Simulation summary

Compound & Symmetry & Method & Plasma frequency [eV] & rms band velocity at the Fermi level [×10⁵ m/s] & Interconnect figure of merit ρλ [×10⁻¹⁶ Ω m²] & Minimum plasma frequency [eV] & Maximum plasma frequency [eV] & Resistivity × MFP along the best axis [×10⁻¹⁶ Ω m²] & experiment \\
\hline
rhombohedral ZrTeS & R3m & r2SCAN+rVV10 & 0.58 & 2.54 & 422 & 0.24 & 0.69 & 312 & - \\
orthorhombic EuZn₂Si₂O₇ & Cmcm & DFT (r2SCAN) & 0.42 & 1.27 & 669 & 0.41 & 0.42 & 588 & - \\
tetragonal Cr₄CoIr₃ & I4/mmm & DFT (r2SCAN) & 4.23 & 2.65 & 8.10 & 3.00 & 4.72 & 6.55 & - \\
PdTe2 & C2/m & r2SCAN+rVV10 & 3.83 & 5.45 & 19.7 & 3.14 & 4.46 & 15.2 & PdTe2 (P-3m1): plasma energy = 4.5 eV (in the basal plane, 10 K, infrared reflectivity) \\
Sc3Se & I-4 & DFT (r2SCAN) & 1.59 & 1.56 & 31.9 & 1.17 & 2.20 & 17.4 & - \\
AgAu2Bi & P4/mmm & DFT (r2SCAN) & 7.21 & 11.7 & 11.4 & 6.94 & 7.72 & 10.2 & - \\
Sr2In5Sn & I4mm & DFT (r2SCAN) & 4.03 & 7.36 & 23.9 & 3.88 & 4.11 & 23.9 & - \\
β-divanadium nitride & - & DFT (r2SCAN) & 3.50 & 3.03 & 12.7 & 3.25 & 3.95 & 9.98 & - \\